| compound | symmetry | case | functional | remark | highest zone-center phonon [cm⁻¹] | expt. |
|---|---|---|---|---|---|---|
| Ba$_2$YAgO$_4$ | P4/mmm | - | MACE-MPA-0+D3(BJ) (machine-learned potential) | without LO-TO splitting | 591 | - |
| PbZn$_3$S$_3$Te | P3m1 | cell parameters taken from HgZn$_3$S$_3$Te | PET-MAD-S 1.6 (machine-learned potential) | without LO-TO splitting | 361 | - |
| SnSi$_2$Ge$_3$ | Cm | ε$_{biax}$ = +2% in the (001) plane | GFN1-xTB (tight binding) | without LO-TO splitting | 381 | - |
| Ni$_2$AuGa | Cmmm | - | HSE06 | without LO-TO splitting | 259 | - |
| HfPt2S5Se | P3m1 | - | r2SCAN+D3(BJ) | without LO-TO splitting | 342 | - |
| TaNO | C2/m | -0.8% biaxial strain in the (001) plane | PBEsol | without LO-TO splitting | 967 | unstrained TaNO (P21/c): highest zone-centre phonon 835 cm⁻¹ (powder, Raman at ambient conditions) |
| Hf$_2$ZrCN$_2$ | P3m1 | uniaxial strain ε = +1.5% along [11$\bar{2}$0] | r²SCAN | without LO-TO splitting | 605 | - |
| SrCaO$_2$ | R$\bar{3}$m | ε$_{biax}$ = -3% in the (11$\bar{2}$0) plane | PBEsol | without LO-TO splitting | 469 | - |
| NbAs (niobium arsenide) | I4$_1$md | - | PBEsol | without LO-TO splitting | 271 | highest zone-centre phonon 275 cm⁻¹ (body-centred tetragonal, non-centrosymmetric (C4v), single crystal, 300 K, Raman spectroscopy) |
| 1T-niobium diselenide | - | uniaxial strain ε = +1.5% along [1$\bar{1}$00] | vdW-DF-cx | without LO-TO splitting | 302 | - |
| HfNbCSb | P6$_3$mc | - | PBEsol | without LO-TO splitting | 598 | - |
| Pt$_2$SeS | Fmmm | - | PBEsol | without LO-TO splitting | 400 | - |
| Zn3Cd2In2S8 | F222 | -3.6% biaxial strain in the (001) plane | HSE06 | without LO-TO splitting | 347 | - |
| MgGaTlSe$_2$Te$_2$ | C2 | - | HSE06 | without LO-TO splitting | 257 | - |
| RhPtAs | F$\bar{4}$3m | - | PBEsol | without LO-TO splitting | 216 | - |
| Co$_6$SiGe$_2$ | P$\bar{6}$2m | - | MACE-MPA-0 (machine-learned potential) | without LO-TO splitting | 354 | - |
| Al$_2$Te$_5$ | Cmc2$_1$ | +2% (001) biaxial strain, out-of-plane dimension fixed | PET-OMAD-S+D3(BJ) (machine-learned potential) | without LO-TO splitting | 369 | - |
| Fe$_4$Al$_3$ | I4/mmm | - | MEAM (force field) | without LO-TO splitting | 358 | - |
| chalcopyrite silver indium selenide | I$\bar{4}$2d | ε$_{biax}$ = +1.5% in the (110) plane | optPBE-vdW | without LO-TO splitting | 186 | unstrained AgInSe2 (I-42d): highest zone-centre phonon 219 cm⁻¹ (single crystal, polarised far-infrared reflectivity at room temperature) |
| In$_4$SbBi$_3$ | P$\bar{4}$3m | - | SG4 | without LO-TO splitting | 159 | - |
| SrAuZn2Ga | Imm2 | - | PBEsol | without LO-TO splitting | 182 | - |
| FrCsPb$_2$F$_6$ | Fm$\bar{3}$m | -2.4% (111) biaxial strain, out-of-plane dimension fixed | r²SCAN | without LO-TO splitting | 459 | - |
| KHS | P21/m | -2.4% biaxial strain in the (001) plane | r²SCAN | without LO-TO splitting | 2652 | - |
| AlBAs2 | R3m | -3% uniaxial strain along [1-100], other dimensions held | CHGNet 0.3.0 (machine-learned potential) | without LO-TO splitting | 490 | - |
| AgSn$_2$ | Pnnm | - | r²SCAN | without LO-TO splitting | 168 | - |
| In2GaAl3As6 | C222 | - | PBEsol | without LO-TO splitting | 356 | - |
| LaSc3S4 | Pm-3m | +1.5% biaxial strain in the (001) plane, other dimensions held | MACE-MPA-0 (machine-learned potential) | without LO-TO splitting | 341 | - |
| hexagonal gallium telluride | P6$_3$/mmc | uniaxial strain ε = -2.4% along [1$\bar{1}$00] | r2SCAN+D3(BJ) | without LO-TO splitting | 291 | GaTe (P63/mmc): highest zone-centre phonon 287 cm⁻¹ (by Raman spectroscopy, on a film) |
| Ag$_2$ZnI$_4$ (silver tetraiodozincate) | P$\bar{4}$2m | - | PBEsol | without LO-TO splitting | 175 | - |
| ScSnSbTe$_4$ | R3m | uniaxial [0001] strain of +2%, laterally clamped | r2SCAN+rVV10 | without LO-TO splitting | 231 | - |
| SrAgZn$_2$Sn | Imm2 | - | PET-MAD-S 1.6 (machine-learned potential) | without LO-TO splitting | 180 | - |
| TaNi$_5$ | Cmmm | -2.25% (001) biaxial strain, out-of-plane dimension fixed | PBEsol | without LO-TO splitting | 307 | - |